DFT results

We ran r²SCAN on rock salt gallium(III) nitride and found that its formation enthalpy is -0.18 eV/atom. In experiments on GaN (P63mc), the formation enthalpy is -100 kJ/mol, or -0.54 eV/atom. When Ba3Sr6La6Al6Re4O35 [C2/m] is calculated with r²SCAN, the mass per unit volume is 6.99 g cm⁻³, the formation energy ΔEcp relative to the most competing phases is 68 meV atom⁻¹ and the atomisation energy per atom is 6.24 eV/atom. We ran r²SCAN on ScIn3O6 [P-1] and found that its formation enthalpy is -2.30 eV/atom. When Be2(NO3)3F [C2] is calculated with r2SCAN+rVV10, the calculated Eg is 4.20 eV.